Compound & Symmetry & Functional & Remark & ω$_{max}$(Γ) [1/cm] & lab value \\
\hline
neodymium gallate & Pnma & PBEsol & without LO-TO splitting & 668 & - \\
B1 magnesium oxide & - & vdW-DF-cx & without LO-TO splitting & 385 & highest zone-centre phonon = 401 cm⁻¹ (rocksalt, powder, IR absorption) \\
inverse spinel magnesium ferrite & Imma & B3LYP & without LO-TO splitting & 692 & - \\
dicopper tin trisulfide & Cc & PBE+D3 & without LO-TO splitting & 349 & - \\